hydrogenated a-SiCN containing 39 atom % H (Si₃₆N₂₂C₂₈H₅₄ supercell), reaction Si-H + H2O → Si-OH + H2 of one molecule with one Si-H bond, at one 1.49 Å bond picked for a low transition state, with the attacked Si bonded to 1 H, 2 N and 1 C, and the leaving H to 1 Si by r2SCAN on r2SCAN+rVV10 geometries (remark: barely checked against measurements; the glass is a bond-switching model; other bonds change too; probably about 0.2 eV too low, to judge by coupled cluster on molecules) → transition-state energy relative to the gas-phase molecule and pristine glass 1.30 eV, activation energy Ea from the lowest-energy pre-reaction state at the bond 1.56 eV
amorphous InGaZnO4, O atom (neighbours Ga at 1.83 Å (which has 4 O), In at 2.11 Å (6 O), In at 2.18 Å (6 O), In at 2.27 Å (6 O)), defect-free, quenched sample 5, 1 eV broadening, energy scale calibrated to ZnO's measured peak by LAK with a full core hole on r2SCAN geometries (remark: such values missed their lab check; a learned potential made the glass) → O K-edge absorption onset at a cross section of 0.25 Mb 532.50 eV, center of mass of the O K-edge XAS spectrum between 528 and 548 eV 538.68 eV, O K-edge XAS peak position (1st of 2 peaks) 533.9 eV, O K-edge XAS peak position (peak 2 of 2) 538.0 eV
CoSi₂ (cobalt disilicide) (Fm3̄m), (311) surface, outer planes as cut: Si/Si/Co/Si at depths of 0.0/0.8/1.2/1.6 Å by r2SCAN+rVV10//rev-vdW-DF2 (remark: not checked against measurements) → E_vac − EF 4.84 eV [lab value: CoSi2 (Fm-3m): work function 4.77 eV (photoemission in ultrahigh vacuum)]
O substitutional at the Se site of freestanding single-layer 2H-WSe₂ by rev-vdW-DF2 → stable charge state at midgap Fermi level 0.00 e
amorphous TiO₂ film surface with an areal OH density of 4.1/nm², reaction [C5H7O2]* + HfCl4 → Cl* + [C5H7O2]HfCl3* at a full inhibitor layer of acetylacetone (enol) (bound by Hacac + OH* → C5H7O2* + H2O; 2.0 per nm²), less one molecule per cell,, 1.46 nm² cell, gas at 10 Pa by transition-state theory on optB88-vdW//r2SCAN+rVV10 (remark: not checked against measurements; from a constrained structure, not a true saddle; one patch of a glass that a learned potential made; the product can fall back, so it assumes a further step that takes 1 s; with estimated vibrations) → log10 of the site-normalized net reaction rate in s⁻¹ at 150 °C, with competing channels neglected -5.3, log10 of the site-normalized net reaction rate in s⁻¹ at 250 °C, with competing channels neglected -4.3, log10 of the site-normalized net reaction rate in s⁻¹ at 350 °C, with competing channels neglected -4.3
amorphous 1:3:2 indium-gallium-zinc oxide, Ga atom (with a share of the trapped electrons; neighbours O at 1.80, 1.86 and 1.96 Å; nearest metal Ga at 2.47 Å; 1.45 Å from the defect) at an O vacancy (charge 0; the missing O was bonded to 3 Ga; nearest metals Ga at 1.4 Å, Ga at 1.7 Å, Ga at 2.1 Å, Ga at 3.5 Å and Ga at 3.5 Å) by r2SCAN ΔSCF (remark: not checked against measurements; a learned potential made the glass) → ΔBE(Ga 2p) relative to the Ga mean in the defect-free film -0.57 eV
AlH₃I_ad → AlH₂I_ad + H_ad on Al-terminated γ-TiAl (110) by optB88-vdW//rev-vdW-DF2 (remark: this method puts whole depositions too far uphill; a bond is so stretched that an adsorbate may be little more than its pieces) → ΔEr (each adsorbed species calculated separately) -0.26 eV
amorphous Ga2O3, O atom (bonded to 4 Ga; 3.19 Å from the defect) at interstitial H (charge +1; as a hydroxyl; nearest metals Ga at 2.2 Å, Ga at 2.3 Å, Ga at 2.6 Å, Ga at 2.9 Å and Ga at 2.9 Å) by HSE06 on r2SCAN geometries (remark: such values missed their lab check; a learned potential made the glass; includes a lasting rearrangement of the glass) → ¹⁷O C_Q 2.89 MHz
amorphous Si3N4 with 4.3 NH2 and 4.3 NH per nm² versus amorphous SiO2 with 4.1 OH per nm², initial uptake of HfCl4 after the inhibitor butanal (100 Pa; a full layer wherever it stays), precursor at 10 Pa by transition-state theory on HSE06-D3(BJ)//r2SCAN+rVV10 (no better than guessing on published processes) (remark: r2SCAN+rVV10 missed its lab check on sticking probabilities; first steps on ideal surfaces, not a film's selectivity; one patch of a glass that a learned potential made; the slab has a lower form; this approach missed its lab check on selectivity) → base-10 logarithm of the uptake rate on Si₃N₄ normalized to that on SiO₂ at 150 °C 0.0, base-10 logarithm of the uptake rate on Si₃N₄ normalized to that on SiO₂ at 250 °C 0.0, base-10 logarithm of the uptake rate on Si₃N₄ normalized to that on SiO₂ at 350 °C 0.0
zincblende Si₀.₅Ge₀.₅, cobalt interstitial, an ordered alloy, net spin 2 μB at charge +1 and 3 μB at charge 0 by DD-r2SCAN (remark: such values missed their lab check) → emission FWHM at 0 K for electron capture in charge state +1 0.05 eV, emission linewidth at 0 K for hole capture by the 0 charge state 0.05 eV
amorphous 5:1:3 indium-gallium-zinc oxide, O atom (neighbours Zn at 2.08 Å (which has 4 O), In at 2.17 Å (4 O), In at 2.22 Å (5 O), In at 2.35 Å (5 O); 2.0 Å from the defect) at an O vacancy (charge +1; the missing O was bonded to 4 In; nearest metals In at 1.9 Å, In at 2.1 Å, In at 2.1 Å, In at 2.5 Å and Zn at 3.2 Å) by HSE06 on r2SCAN geometries (remark: not checked against measurements; a learned potential made the glass; the structure isn't a minimum in HSE06; it may ionize in a larger cell; this form is never the stable one in HSE06) → isotropic ¹⁷O hyperfine constant a_iso -84.0 MHz, principal ¹⁷O HFCC (smallest in magnitude) -73.0 MHz, principal ¹⁷O HFCC (middle in magnitude) -74.0 MHz, ¹⁷O HFC tensor principal value of greatest magnitude -106 MHz
Ta_4 cluster adsorbed on a freestanding MoS₂ monolayer with a top-side S vacancy concentration of 1/16, unreacted with the surface by r2SCAN+rVV10 (remark: this method missed its lab check; rests on an intact structure that is metastable against reacting with the surface; the flat form isn't level) → energy of the heaped or upright form less the flat-lying form 0.89 eV